formula  symmetry  system  theory  result  experimental value
AlGa4YN6  P3m1  -  r²SCAN  density 5.421 g/cm³; mean distance to the nearest neighbour 1.958 Å; lattice constant a 3.250 Å; lattice constant c 16.04 Å; mean distance from the Y site to its 4 nearest neighbours 2.176 Å  -
YAgCa2  P4mm  -  r²SCAN  density 3.556 g/cm³; mean distance to the nearest neighbour 3.266 Å; lattice constant a 3.681 Å; lattice constant c 9.540 Å; mean distance from the Ag site to its 12 nearest neighbours 3.331 Å  -
LaTiO  P4/nmm  -  r²SCAN  density 6.260 g/cm³; mean distance to the nearest neighbour 2.223 Å; lattice constant a 3.634 Å; lattice constant c 8.145 Å; mean distance from the La site to its 5 nearest neighbours 2.595 Å  -
Na3AuSe2  R-3c  -  r²SCAN  density 4.550 g/cm³; mean distance to the nearest neighbour 2.700 Å; lattice constant a 7.874 Å; lattice constant c 17.29 Å; mean distance from the Se site to its first shell of neighbours 2.427 Å  -
Mg2Si  Fm-3m  +3% biaxial strain in the (110) plane  r²SCAN  density 1.916 g/cm³; mean distance to the nearest neighbour 2.752 Å; shortest distance from Mg to its first shell of neighbours 2.752 Å; longest distance from Mg to its first shell of neighbours 2.818 Å; strain normal to the (110) plane -1.103 %  unstrained Mg2Si (Fm-3m): density = 1.98 g/cm³ (300 K)
RuSeF  P3m1  -  r²SCAN+rVV10  density 6.797 g/cm³; mean distance to the nearest neighbour 2.322 Å; lattice constant a 3.265 Å; lattice constant c 5.268 Å; mean distance from the Se site to its 3 nearest neighbours 2.374 Å  -
Au2InGaTe4  I-42m  -  r²SCAN  density 7.125 g/cm³; mean distance to the nearest neighbour 2.707 Å; lattice constant a 6.325 Å; lattice constant c 12.69 Å; mean distance from the Au site to its 4 nearest neighbours 2.726 Å  -
InTlSeBr6  I-4  -  HSE  density 4.933 g/cm³; mean distance to the nearest neighbour 2.774 Å; lattice constant a 7.383 Å; lattice constant c 10.84 Å; mean distance from Tl to its 12 nearest neighbours 3.748 Å; mean distance from In to its 12 nearest neighbours 3.747 Å  -
ScYF6  Fm-3m  -  HSE  density 2.792 g/cm³; mean distance to the nearest neighbour 2.038 Å; lattice constant a 8.386 Å; mean distance from the Sc site to its 6 nearest neighbours 2.019 Å  -
Zr3Ga5  Pmmm  -  r²SCAN  density 7.173 g/cm³; mean distance to the nearest neighbour 2.827 Å; lattice constant a 3.987 Å; lattice constant b 4.163 Å; lattice constant c 8.680 Å; mean distance from the Zr site to its 12 nearest neighbours 2.961 Å  -
Sn2TaZrS8  C2/m  -  r²SCAN  density 4.470 g/cm³; mean distance to the nearest neighbour 2.519 Å; lattice constant a 12.74 Å; lattice constant b 7.412 Å; lattice constant c 7.226 Å; β of the conventional cell 123.5 °  -
Ru7Nb  Fmm2  -  r²SCAN  density 11.89 g/cm³; mean distance to the nearest neighbour 2.648 Å; lattice constant a 5.481 Å; lattice constant b 8.657 Å; lattice constant c 9.424 Å; mean distance from the Nb site to its 12 nearest neighbours 2.711 Å  -
Mg3Cd3Se5Te  P3m1  -  r²SCAN  density 4.496 g/cm³; mean distance to the nearest neighbour 2.620 Å; lattice constant a 4.338 Å; lattice constant c 21.14 Å; mean distance from the Mg site to its 4 nearest neighbours 2.633 Å  -
L10 PtPd  P4/mmm  -  GGA-PBEsol  density 16.79 g/cm³; mean distance to the nearest neighbour 2.706 Å; lattice constant a 3.305 Å; lattice constant c 2.730 Å; mean distance from the Pt site to its 14 nearest neighbours 2.881 Å  -
PtLa2  I4/mcm  -  r²SCAN  density 8.834 g/cm³; mean distance to the nearest neighbour 3.131 Å; lattice constant a 7.175 Å; lattice constant c 6.907 Å; mean distance from the Pt site to its 10 nearest neighbours 3.196 Å  -
Co6TaHfSc4  I4/mmm  -  r²SCAN  density 8.000 g/cm³; mean distance to the nearest neighbour 2.676 Å; lattice constant a 4.424 Å; lattice constant c 18.94 Å; mean distance from the Ta site to its 8 nearest neighbours 2.645 Å  -
NbS2Br2  P-1  -  r²SCAN+D3(BJ)  density 4.305 g/cm³; mean distance to the nearest neighbour 2.394 Å; lattice constant a 6.563 Å; lattice constant b 6.570 Å; lattice constant c 7.263 Å; mean distance from the S site to its first shell of neighbours 2.011 Å  a = 6.52, b = 6.58, c = 7.25 Å (on the paper's own axes)
Ga2TeSSe  Cc  -  HSE  density 4.275 g/cm³; mean distance to the nearest neighbour 2.392 Å; lattice constant a 10.41 Å; lattice constant b 9.928 Å; lattice constant c 7.298 Å; β of the conventional cell 128.9 °  -
Zn4Ra2AsP3  Amm2  -  r²SCAN  density 6.481 g/cm³; mean distance to the nearest neighbour 2.680 Å; lattice constant a 5.763 Å; lattice constant b 5.761 Å; lattice constant c 13.60 Å; mean distance from the Zn site to its 8 nearest neighbours 2.689 Å  -
NbTiGeC  P-6m2  -  r²SCAN  density 6.789 g/cm³; mean distance to the nearest neighbour 2.298 Å; lattice constant a 3.133 Å; lattice constant c 12.97 Å; mean distance from the Ge site to its 12 nearest neighbours 2.935 Å  -
MgGa2Se4  P-42m  -  HSE  density 4.449 g/cm³; mean distance to the nearest neighbour 2.453 Å; lattice constant a 5.491 Å; lattice constant c 5.936 Å; mean distance from the Se site to its 3 nearest neighbours 2.479 Å  -
Al4RuFe  Cmmm  -  r²SCAN  density 5.579 g/cm³; mean distance to the nearest neighbour 2.533 Å; mean distance from Ru to its 14 nearest neighbours 2.735 Å; mean distance from Fe to its 14 nearest neighbours 2.735 Å  -
ScPd4InGa2  P4/mmm  -  r²SCAN  density 9.411 g/cm³; mean distance to the nearest neighbour 2.748 Å; lattice constant a 4.496 Å; lattice constant c 6.328 Å; mean distance from the In site to its 8 nearest neighbours 2.751 Å  -
CdSnS2  R-3m  -  r²SCAN  density 5.451 g/cm³; mean distance to the nearest neighbour 2.791 Å; lattice constant a 4.006 Å; lattice constant c 19.42 Å; mean distance from the Cd site to its 12 nearest neighbours 3.368 Å  -